Calculated properties

RbBiS2 (space group R-3m) | Boltzmann equation in r2SCAN+rVV10 | share of the lattice thermal conductivity that is tunnelling between modes at 300 K by the Boltzmann equation in r2SCAN 11.39 % | ratio of the best direction's lattice thermal conductivity to the worst's at 300 K by the Boltzmann equation in r2SCAN 1.31 | lattice thermal conductivity in its worst direction at 300 K by the Boltzmann equation in r2SCAN 1.38 W/(m K) | mean width of the phonons, as a share of their frequency, at 300 K by the Boltzmann equation in r2SCAN 7.69 % | mean lattice thermal conductivity at 300 K by the Boltzmann equation in r2SCAN 1.67 W/(m K)
1T-GeS2 | Boltzmann equation in r2SCAN+rVV10 | share of the lattice thermal conductivity that is tunnelling between modes at 300 K by the Boltzmann equation in r2SCAN 1.34 % | ratio of the best direction's lattice thermal conductivity to the worst's at 300 K by the Boltzmann equation in r2SCAN 5.77 | lattice thermal conductivity in its worst direction at 300 K by the Boltzmann equation in r2SCAN 2.10 W/(m K) | mean width of the phonons, as a share of their frequency, at 300 K by the Boltzmann equation in r2SCAN 2.43 % | mean lattice thermal conductivity in r2SCAN with dispersion forces at 300 K 8.78 W/(m K)
Sr4SeS3 (space group C2/m) | Boltzmann equation in r2SCAN+rVV10 | share of the lattice thermal conductivity that is tunnelling between modes at 300 K by the Boltzmann equation in r2SCAN 1.99 % | ratio of the best direction's lattice thermal conductivity to the worst's at 300 K by the Boltzmann equation in r2SCAN 1.20 | lattice thermal conductivity in its worst direction at 300 K by the Boltzmann equation in r2SCAN 6.73 W/(m K) | mean width of the phonons, as a share of their frequency, at 300 K by the Boltzmann equation in r2SCAN 1.01 % | mean lattice thermal conductivity in r2SCAN with dispersion forces at 300 K 7.5 W/(m K)
Mg2CdZnO4 (space group I-42m) | Boltzmann equation in r2SCAN | share of the lattice thermal conductivity that is tunnelling between modes at 300 K by the Boltzmann equation in r2SCAN 1.15 % | ratio of the best direction's lattice thermal conductivity to the worst's at 300 K by the Boltzmann equation in r2SCAN 1.76 | lattice thermal conductivity in its worst direction at 300 K by the Boltzmann equation in r2SCAN 14.47 W/(m K) | mean width of the phonons, as a share of their frequency, at 300 K by the Boltzmann equation in r2SCAN 0.87 % | mean lattice thermal conductivity in r2SCAN at 300 K 21.79 W/(m K)
YAlO3 (space group Pnma) | Boltzmann equation in r2SCAN | share of the lattice thermal conductivity that is tunnelling between modes at 300 K by the Boltzmann equation in r2SCAN 5.34 % | ratio of the best direction's lattice thermal conductivity to the worst's at 300 K by the Boltzmann equation in r2SCAN 1.24 | lattice thermal conductivity in its worst direction at 300 K by the Boltzmann equation in r2SCAN 9.97 W/(m K) | mean width of the phonons, as a share of their frequency, at 300 K by the Boltzmann equation in r2SCAN 1.54 % | mean lattice thermal conductivity at 300 K by the Boltzmann equation in r2SCAN 11.35 W/(m K) | mean lattice thermal conductivity in r2SCAN at 300 K in grains of 20 nm 4.11 W/(m K); vs experiment: thermal conductivity 11 W/(m K) (orthorhombic)
AlGeTe (space group R-3m) | Boltzmann equation in r2SCAN+D4 | share of the lattice thermal conductivity that is tunnelling between modes at 300 K by the Boltzmann equation in r2SCAN 0.20 % | mean lattice thermal conductivity at 300 K by the Boltzmann equation in r2SCAN 19.97 W/(m K) | mean width of the phonons, as a share of their frequency, in r2SCAN with dispersion forces at 300 K 0.4 % | lattice thermal conductivity in its worst direction at 300 K by the Boltzmann equation in r2SCAN 1.73 W/(m K) | ratio of the lattice thermal conductivity in r2SCAN with dispersion forces at 300 K in the best direction to that in the worst 16.8
Ba3Co(CN)3 (space group P63/m) | Boltzmann equation in r2SCAN | share of the lattice thermal conductivity that is tunnelling between modes at 300 K by the Boltzmann equation in r2SCAN 5.77 % | ratio of the best direction's lattice thermal conductivity to the worst's at 300 K by the Boltzmann equation in r2SCAN 2.01 | lattice thermal conductivity in its worst direction at 300 K by the Boltzmann equation in r2SCAN 2.08 W/(m K) | mean width of the phonons, as a share of their frequency, at 300 K by the Boltzmann equation in r2SCAN 3.01 % | mean lattice thermal conductivity in r2SCAN at 300 K 2.78 W/(m K)
Zn2Sn2As3P (space group C2) | Boltzmann equation in r2SCAN+rVV10 | share of the lattice thermal conductivity that is tunnelling between modes at 300 K by the Boltzmann equation in r2SCAN 0.54 % | ratio of the best direction's lattice thermal conductivity to the worst's at 300 K by the Boltzmann equation in r2SCAN 1.11 | lattice thermal conductivity in its worst direction at 300 K by the Boltzmann equation in r2SCAN 17.53 W/(m K) | mean width of the phonons, as a share of their frequency, at 300 K by the Boltzmann equation in r2SCAN 1.05 % | mean lattice thermal conductivity in r2SCAN with dispersion forces at 300 K 18.55 W/(m K); vs experiment: ZnSnP0.5As1.5 (alloy, I-42d): thermal conductivity 2.8 W/(m K) (300 K, flash thermal diffusivity)
Ag2BeSiS4 (space group I-4) | Boltzmann equation in r2SCAN | share of the lattice thermal conductivity that is tunnelling between modes at 300 K by the Boltzmann equation in r2SCAN 13.63 % | ratio of the best direction's lattice thermal conductivity to the worst's at 300 K by the Boltzmann equation in r2SCAN 1.26 | lattice thermal conductivity in its worst direction at 300 K by the Boltzmann equation in r2SCAN 1.20 W/(m K) | mean width of the phonons, as a share of their frequency, at 300 K by the Boltzmann equation in r2SCAN 3.65 % | mean lattice thermal conductivity at 300 K by the Boltzmann equation in r2SCAN 1.41 W/(m K) | mean lattice thermal conductivity in r2SCAN at 300 K in grains of 20 nm 0.927 W/(m K)
Pb2PtO4 (space group P42/mbc) | Boltzmann equation in r2SCAN (remark: relaxed again into space group Pbam) | share of the lattice thermal conductivity that is tunnelling between modes at 300 K by the Boltzmann equation in r2SCAN 9.22 % | ratio of the lattice thermal conductivity in r2SCAN at 300 K in the best direction to that in the worst 2.63 | lattice thermal conductivity in r2SCAN at 300 K in the worst direction 1.46 W/(m K) | mean width of the phonons, as a share of their frequency, in r2SCAN at 300 K 2.6 % | mean lattice thermal conductivity at 300 K by the Boltzmann equation in r2SCAN 2.40 W/(m K)
Ca2Ga2S5 (space group Pbca) | Boltzmann equation in r2SCAN | share of the lattice thermal conductivity that is tunnelling between modes at 300 K by the Boltzmann equation in r2SCAN 56.40 % | mean width of the phonons, as a share of their frequency, at 300 K by the Boltzmann equation in r2SCAN 5.32 %
AuScO2 (space group R-3m) | Boltzmann equation in r2SCAN | share of the lattice thermal conductivity that is tunnelling between modes at 300 K by the Boltzmann equation in r2SCAN 0.90 % | ratio of the best direction's lattice thermal conductivity to the worst's at 300 K by the Boltzmann equation in r2SCAN 1.37 | lattice thermal conductivity in its worst direction at 300 K by the Boltzmann equation in r2SCAN 14.95 W/(m K) | mean width of the phonons, as a share of their frequency, at 300 K by the Boltzmann equation in r2SCAN 1.57 % | mean lattice thermal conductivity in r2SCAN at 300 K 16.8 W/(m K)
BaSiO3 (space group P-1) | Boltzmann equation in r2SCAN | share of the lattice thermal conductivity that is tunnelling between modes at 300 K by the Boltzmann equation in r2SCAN 22.62 % | ratio of the lattice thermal conductivity in r2SCAN at 300 K in the best direction to that in the worst 1.65 | lattice thermal conductivity in r2SCAN at 300 K in the worst direction 0.91 W/(m K) | mean width of the phonons, as a share of their frequency, in r2SCAN at 300 K 2.9 % | mean lattice thermal conductivity at 300 K by the Boltzmann equation in r2SCAN 1.16 W/(m K)
Te4O9 (space group R-3) | Boltzmann equation in r2SCAN+rVV10 | share of the lattice thermal conductivity that is tunnelling between modes at 300 K by the Boltzmann equation in r2SCAN 13.00 % | ratio of the lattice thermal conductivity in r2SCAN with dispersion forces at 300 K in the best direction to that in the worst 2.94 | lattice thermal conductivity in its worst direction at 300 K by the Boltzmann equation in r2SCAN 1.15 W/(m K) | mean width of the phonons, as a share of their frequency, in r2SCAN with dispersion forces at 300 K 1.9 % | mean lattice thermal conductivity at 300 K by the Boltzmann equation in r2SCAN 2.65 W/(m K)
Cd5Te4S (space group R3m) | Boltzmann equation in r2SCAN+rVV10 | share of the lattice thermal conductivity that is tunnelling between modes at 300 K by the Boltzmann equation in r2SCAN 4.00 % | ratio of the best direction's lattice thermal conductivity to the worst's at 300 K by the Boltzmann equation in r2SCAN 1.13 | lattice thermal conductivity in its worst direction at 300 K by the Boltzmann equation in r2SCAN 2.80 W/(m K) | mean width of the phonons, as a share of their frequency, at 300 K by the Boltzmann equation in r2SCAN 3.00 % | mean lattice thermal conductivity in r2SCAN with dispersion forces at 300 K 3 W/(m K)
BiZrRuO6 (space group P312) | Boltzmann equation in r2SCAN | share of the lattice thermal conductivity that is tunnelling between modes at 300 K by the Boltzmann equation in r2SCAN 16.93 % | mean width of the phonons, as a share of their frequency, at 300 K by the Boltzmann equation in r2SCAN 3.17 %